YScAlN3 (space group P3m1), +1.5% biaxial strain in the (0001) plane, other dimensions held
functional: MACE-MPA-0 (machine-learned potential)
frequency of the lowest Γ-point optical mode (negative values denote imaginary frequencies): 123.5 cm⁻¹

tetragonal Al<sub>2</sub>PAs (space group P-4m2, #115)
functional: PBEsol
frequency of the lowest Γ-point optical mode (negative values denote imaginary frequencies): 113.1 cm⁻¹

trigonal Ti<sub>3</sub>Ta<sub>3</sub>Al<sub>2</sub>C<sub>4</sub> (space group P-3m1, #164)
functional: PBEsol
frequency of the lowest Γ-point optical mode (negative values denote imaginary frequencies): 59.21 cm⁻¹

cubic PbSrHfZrO<sub>6</sub> (space group F-43m, #216)
functional: SevenNet-0 (machine-learned potential)
frequency of the lowest Γ-point optical mode (negative values denote imaginary frequencies): -165.7 cm⁻¹

AlYO3 (space group P3m1), at 2 GPa
functional: vdW-DF-cx
frequency of the lowest Γ-point optical mode (negative values denote imaginary frequencies): 152.5 cm⁻¹

tetragonal Na<sub>5</sub>PH<sub>2</sub> (space group P4/mmm, #123)
functional: PET-OMat-S+D3(BJ) (machine-learned potential)
frequency of the lowest Γ-point optical mode (negative values denote imaginary frequencies): 104.9 cm⁻¹

cubic sodium sulfide, +1.6% equibiaxial strain in (001), other strain components zero
functional: LDA
frequency of the lowest Γ-point optical mode (negative values denote imaginary frequencies): 187.0 cm⁻¹

PbFCl-type BaFBr
functional: PBEsol
frequency of the lowest Γ-point optical mode (negative values denote imaginary frequencies): 73.54 cm⁻¹
average ε<sub>∞</sub>: 3.376
orientationally averaged refractive index in the long-wavelength limit: 1.837
birefringence (n<sub>e</sub> − n<sub>o</sub>): -0.024
lab value: refractive index 1.738 (powder, at 589 nm, in the basal plane, grain immersion in white light)